Compound & Symmetry & Case & lab value & Functional & Remark & Highest Γ-point phonon frequency [cm-1] \\
\hline
rocksalt strontium sulfide & Fm-3m & - & zone-centre TO phonon 194 cm⁻¹ (NaCl type) & PET-OMAD-S (machine-learned potential) & without LO-TO splitting & 183 \\
SnNaP & P6_3mc & - & - & PET-OMAD-S (machine-learned potential) & without LO-TO splitting & 313 \\
YNaSe2 & R-3m & - & - & PBEsol & without LO-TO splitting & 218 \\
antifluorite magnesium silicide & - & (110)-plane biaxial strain: +1% & unstrained Mg2Si (Fm-3m): highest zone-centre phonon 266.9 cm⁻¹ (300 K, infrared-active TO mode) & PBEsol & without LO-TO splitting & 281 \\
TaSi2C3 & I-4m2 & - & - & LDA & without LO-TO splitting & 801 \\
cobalt arsenide & P6_3/mmc & - & - & LDA & without LO-TO splitting & 337 \\
Al6Ca & Pm-3m & - & - & PBEsol & without LO-TO splitting & 549 \\
fluorite-type lutetium dihydride & Fm-3m & - & highest zone-centre phonon 1200 cm⁻¹ (powder, Raman spectroscopy) & PBEsol & without LO-TO splitting & 1212 \\